Calculated properties

When 2H-AlCuO2 [P63/mmc] is calculated with DFT (r2SCAN) (remark: doubtful), the directionally averaged hole effective mass (harmonic mean) is 4.988 m_e. Experiment gives AlCuO2 (delafossite 3R, R-3m) a hole mass of 0.9 m_e (single crystal, in the basal plane, 300 K, ARPES). We ran DFT (PBEsol) on Ni6SnMn [P4/mmm] (SL with (m, n) = (1, 1)) and found that its ρ_calc is 9.406 g/cm3, its avg. NN distance r_NN is 2.488 Å, its lattice parameter a is 3.615 Å, its cell length c is 7.101 Å, its mean interatomic distance between manganese and its 12 nearest neighbouring atoms is 2.496 Å and its mean interatomic distance between tin and its 12 nearest neighbouring atoms is 2.588 Å. We ran DFT (r2SCAN) on Cu2LaCaSi2Ge2 [Amm2] (SL with (m, n) = (1, 1)) and found that its formation energy per atom is -0.5 eV per atom. We ran DFT (PBEsol) on ordered AgIn0.5Ga0.5O2 [P2/m] (SL with (m, n) = (1, 1)) and found that its formation energy per atom is -1.2 eV per atom. When GaAu3Ca [I4mm] is calculated with MACE-MPA-0 (machine-learned potential), the V/N is 22 Å³ per atom. Measurements on GaAu3Ca (Pa-3) find a volume of 18.77 Å³/atom (273 K, diffraction). We ran MACE-MPA-0 (machine-learned potential) on WNbB4 [R-3m] (SL with (m, n) = (2, 2)) and found that its formation energy per atom is -0.5 eV per atom. When TaTiRu2 [Pmma] (1 + 1 superlattice) is calculated with DFT (PBEsol), the formation energy per atom is -0.2 eV per atom. When TiCo2CuAl2 [Amm2] is calculated with DFT (PBEsol), the formation energy per atom is -0.5 eV per atom. We ran DFT (LDA) on Zr2WGe2 [P4/mbm] and found that its electronic DOS in a window of about ±0.4 eV centered on the Fermi energy is 0.372 states/eV per atom. When MoNbCN [P-3m1] (SL with (m, n) = (2, 2)) is calculated with PET-OMat-S (machine-learned potential), the V/N is 11 Å³ per atom. We ran hybrid DFT (HSE06) on ordered Hf0.5Zr0.5O2 [Pm] (SL with (m, n) = (1, 1)) (remark: doubtful) and found that its directionally averaged hole effective mass (harmonic mean) is 2.703 m_e. We ran GLLB-SC on ordered MgS0.5Se0.25Te0.25 [P-4m2] and found that its effective mass of electrons is 0.31 m_e.